Simulation summary

Task: estimate the SevenNet-l3i5 (machine-learned potential) result for CrFe₅Pt [#160].
Answer: average volume per atom 12.2 Å³/atom

Task: estimate the DFT-LDA result for RuPtP [#216].
Answer: average volume per atom 14.0 Å³/atom

Task: estimate the GGA-PBEsol result for CsAgCdS2 [I-4m2].
Answer: average volume per atom 25.4 Å³/atom

Task: estimate the SevenNet-l3i5 (machine-learned potential) result for Ca₆SnSiO₂ [#123] (-1.2% equibiaxial strain in (110)).
Answer: average volume per atom 21.6 Å³/atom

Q: What does EAM (force field) give for B11 TiAg [P4/nmm] (-1.6% uniaxial strain along [110])?
A: The average volume per atom is 17.7 Å³/atom.
Measurements on unstrained TiAg (P4/mmm) find a volume of 17.17 Å³/atom (diffraction).

Q: What does GGA-PBEsol give for TiWRu₃Co₂Ni [#24] (at 4 gigapascals)?
A: The average volume per atom is 12.4 Å³/atom.

Task: estimate the CHGNet 0.3.0 (machine-learned potential) result for Ti₄Ir₂Co₄NiPtAl₄ [#121] (uniaxial strain ε = +2% along [001]).
Answer: average volume per atom 13.5 Å³/atom

Task: estimate the PET-OMat-S (machine-learned potential) result for TlGeTe₃ [#11] (at 2 gigapascals) (remark: doubtful: the cells may differ in a second way, such as a distortion that only some of them made, so their differences needn't come from the stated change).
Answer: average volume per atom 29.6 Å³/atom

Q: What does rMS-RPBEl give for MnAl₁₂ [#204]?
A: The average volume per atom is 16.0 Å³/atom.

Task: estimate the GGA-PBEsol result for zircon-type ScVO₄ [#141] (+3% equibiaxial strain in (001)).
Answer: average volume per atom 12.1 Å³/atom
Experiment gives unstrained ScVO4 (I41/amd) a volume of 11.79 Å³/atom (296 K, diffraction).

Task: estimate the GFN1-xTB (tight binding) result for Al₇P₃As₃Sb [#44].
Answer: average volume per atom 21.9 Å³/atom

Task: estimate the rSCAN result for V2Sb [I4/mmm].
Answer: average volume per atom 15.6 Å³/atom

Task: estimate the GGA-PBEsol result for Cu₄InSn₂Sb [#139].
Answer: average volume per atom 19.1 Å³/atom

Task: estimate the GGA-PBEsol result for Mo3NbC2N2 [R-3m].
Answer: average volume per atom 10.3 Å³/atom

Task: estimate the MACE-MPA-0 (machine-learned potential) result for ScAu₆Zn [#12] (P4/mmm ordered phase).
Answer: average volume per atom 17.8 Å³/atom

Q: What does GGA-PBEsol give for Ni₅AgIn₉ [#157]?
A: The average volume per atom is 18.0 Å³/atom.

Q: What does GGA-PBEsol give for In₂Al₄P₅Sb [#156] (+0.5% equibiaxial strain in (10-10))?
A: The average volume per atom is 23.5 Å³/atom.

Task: estimate the BEEF-vdW result for Hf3NiN [Cmcm].
Answer: average volume per atom 15.7 Å³/atom

Q: What does HSE06+D3(BJ) give for C₈H₁₂O₄ [#2] (at 8 gigapascals)?
A: The average volume per atom is 6.4 Å³/atom.
Experimentally, C8H12O4 (P-1) at ambient pressure has a volume of 8.54 Å³/atom (298 K, diffraction).

Q: What does GGA-PBEsol give for alpha-ThSi2-type LaSi₂?
A: The average volume per atom is 21.0 Å³/atom.

Task: estimate the r²SCAN+D3(BJ) result for C₂₄H₁₈N₆ [#2].
Answer: average volume per atom 9.7 Å³/atom
In experiments on C24H18N6 (P-1), the volume is 10.20 Å³/atom (298 K, diffraction).

Task: estimate the GGA-PBEsol result for Sr₂Cu₂ZrSe₅ [#12] (uniaxial strain ε = +3% along [010]).
Answer: average volume per atom 22.8 Å³/atom

Task: estimate the HSE result for kesterite Cu₂ZnSnS₄.
Answer: average volume per atom 20.2 Å³/atom
When it is measured, the volume is 20.02 Å³/atom (293 K, diffraction).

Q: What does r²SCAN give for TaSi3C4 [Amm2] (at 6 GPa)?
A: The average volume per atom is 11.1 Å³/atom.

Task: estimate the HSE result for YPt₂Ge₂ [#129].
Answer: average volume per atom 18.4 Å³/atom

Q: What does MACE-MPA-0 (machine-learned potential) give for SrPd₄O₈ [#166]?
A: The average volume per atom is 15.6 Å³/atom.

Task: estimate the r²SCAN result for TiS [#187] (at 8 gigapascals).
Answer: average volume per atom 14.2 Å³/atom
As measured, TiS (R-3m) at ambient pressure has a volume of 14.86 Å³/atom (diffraction).

Task: estimate the r²SCAN+rVV10 result for Mo3Ir4Co [Cmm2].
Answer: average volume per atom 14.2 Å³/atom

Q: What does r²SCAN+D3(BJ) give for Sb₂Te₃ [#164] (uniaxial strain ε = +1% along [1-100])?
A: The average volume per atom is 33.5 Å³/atom.
Experiment gives unstrained Sb2Te3 (R-3m) a volume of 31.97 Å³/atom (302 K, diffraction).

Task: estimate the PET-OMat-S (machine-learned potential) result for CoNi₅Ir [#107].
Answer: average volume per atom 11.5 Å³/atom

Task: estimate the r²SCAN result for GaSc4N5 [R-3m].
Answer: average volume per atom 11.1 Å³/atom

Task: estimate the rMS-RPBEl result for HfZrPt₁₂In₂ [#139].
Answer: average volume per atom 15.9 Å³/atom